DFT results

## Ni2PtMn in P4/mmm
DFT (r2SCAN) results
remark: without LO-TO splitting
highest-frequency Γ mode without LO–TO splitting: 262 1/cm

## clausthalite (lead monoselenide), sheared by +3.6% between the [001] and [110] axes
DFT (PBEsol) results
remark: without LO-TO splitting
highest-frequency Γ mode without LO–TO splitting: 59 1/cm
experiment: unstrained PbSe (NaCl type, Fm-3m): zone-centre TO phonon = 44 cm⁻¹ (77 K)

## Pt7Au in Fm-3m
PET-OMat-S (machine-learned potential) results
remark: without LO-TO splitting
highest-frequency Γ mode without LO–TO splitting: 187 1/cm

## LaCuGa2 in R-3m
hybrid DFT (HSE06) results
remark: without LO-TO splitting
highest-frequency Γ mode without LO–TO splitting: 202 1/cm

## BSiPN4 in R3
MACE-MPA-0 (machine-learned potential) results
remark: without LO-TO splitting
highest-frequency Γ mode without LO–TO splitting: 1038 1/cm

## Ti4InC2P in P-6m2
hybrid DFT (HSE06) results
remark: without LO-TO splitting
highest-frequency Γ mode without LO–TO splitting: 620 1/cm

## MgZn2S3 in Pmn21
DFT (PBEsol) results
remark: without LO-TO splitting
highest-frequency Γ mode without LO–TO splitting: 375 1/cm

## CuAlO2 in Pna21
DFT (PBEsol) results
remark: without LO-TO splitting
highest-frequency Γ mode without LO–TO splitting: 798 1/cm
experiment: CuAlO2 (delafossite, R-3m): highest zone-centre phonon = 767 cm⁻¹ (powder, Raman spectroscopy)

## RbKAuP in Ama2
DFT (PBEsol) results
remark: without LO-TO splitting
highest-frequency Γ mode without LO–TO splitting: 315 1/cm

## Ca2HfZrSb4 in P2/m
DFT (PBEsol) results
remark: without LO-TO splitting
highest-frequency Γ mode without LO–TO splitting: 205 1/cm

## WPdPt in Cmcm, +3.6% biaxial strain in the (100) plane
DFT (r2SCAN) results
remark: without LO-TO splitting
highest-frequency Γ mode without LO–TO splitting: 196 1/cm

## W5Ag in Cmmm
EAM (force field) results
remark: without LO-TO splitting
highest-frequency Γ mode without LO–TO splitting: 228 1/cm

## Mo3WN4 in P-6m2, +1.6% uniaxial strain along [11-20]
DFT (PBEsol) results
remark: without LO-TO splitting
highest-frequency Γ mode without LO–TO splitting: 587 1/cm

## Zn2SnSiAs4 in I-42m, -0.8% isotropic strain within the (001) plane
DFT (PBEsol) results
remark: without LO-TO splitting
highest-frequency Γ mode without LO–TO splitting: 407 1/cm

## MnCo2Sn3 in Cmmm
DFT (PBEsol) results
remark: without LO-TO splitting
highest-frequency Γ mode without LO–TO splitting: 271 1/cm

## Ni3Sn in P63/mmc, -1.6% isotropic strain within the (10-10) plane
DFT (PBEsol) results
remark: without LO-TO splitting
highest-frequency Γ mode without LO–TO splitting: 293 1/cm

## NbTaCo in Imma, at the lattice parameters of NbTaV
MACE-MPA-0 (machine-learned potential) results
remark: without LO-TO splitting
highest-frequency Γ mode without LO–TO splitting: 186 1/cm

## TiIrCoAl in F-43m, under 12 GPa
SevenNet-l3i5 (machine-learned potential) results
remark: without LO-TO splitting
highest-frequency Γ mode without LO–TO splitting: 289 1/cm

## ordered HgS0.2Se0.8 in I-4
PET-OMat-S (machine-learned potential) results
remark: without LO-TO splitting
highest-frequency Γ mode without LO–TO splitting: 220 1/cm

## Pd3In in Pm-3m
DFT (LDA) results
remark: without LO-TO splitting
highest-frequency Γ mode without LO–TO splitting: 213 1/cm

## GeSbSe3 in R-3, uniaxial [1-100] strain of +0.5%
PET-OMat-S+D3(BJ) (machine-learned potential) results
remark: without LO-TO splitting
highest-frequency Γ mode without LO–TO splitting: 305 1/cm

## tricalcium dinitride (Ca3N2) in P-3m1, +2.4% biaxial (10-10) strain at constant perpendicular cell length
hybrid DFT (HSE06) results
remark: without LO-TO splitting
highest-frequency Γ mode without LO–TO splitting: 411 1/cm

## BaMgZn2Ga2 in P-3m1
DFT (PBEsol) results
remark: without LO-TO splitting
highest-frequency Γ mode without LO–TO splitting: 213 1/cm

## SrBaO4 in C2, on the lattice of SrCaO4
r2SCAN+D3(BJ)-ATM results
remark: doubtful: this method may have relaxed the cell to another structure than the given one; without LO-TO splitting
highest-frequency Γ mode without LO–TO splitting: 1059 1/cm

## rock-salt indium mononitride in Fm-3m, uniaxially strained by +3% along [110], zero transverse strain
DFT (PBEsol) results
remark: without LO-TO splitting
highest-frequency Γ mode without LO–TO splitting: 280 1/cm
experiment: InN (F-43m): highest zone-centre phonon = 457 cm⁻¹ (film, Raman scattering)

## TiRuNiAl in P4mm
DFT (PBEsol) results
remark: without LO-TO splitting
highest-frequency Γ mode without LO–TO splitting: 411 1/cm

## Ag8SF6 in R-3
DFT (PBEsol) results
remark: without LO-TO splitting
highest-frequency Γ mode without LO–TO splitting: 368 1/cm

## LiAuMoO4 in I-4
DFT (PBEsol) results
remark: without LO-TO splitting
highest-frequency Γ mode without LO–TO splitting: 847 1/cm

## LaNi3Si in P4mm
MACE-MPA-0 (machine-learned potential) results
remark: without LO-TO splitting
highest-frequency Γ mode without LO–TO splitting: 355 1/cm

## Ga5AlP4As2 in P3m1, uniaxially strained by +2% along [11-20], zero transverse strain
DFT (PBEsol) results
remark: without LO-TO splitting
highest-frequency Γ mode without LO–TO splitting: 448 1/cm

## Si4GeC3 in P-43m, -0.8% isotropic strain within the (001) plane
optB88-vdW results
remark: doubtful: the result may have an error that comes from the set-up or the analysis; without LO-TO splitting
highest-frequency Γ mode without LO–TO splitting: 677 1/cm

## 3R-tantalum(IV) selenide in R3m
rVV10 results
remark: without LO-TO splitting
highest-frequency Γ mode without LO–TO splitting: 237 1/cm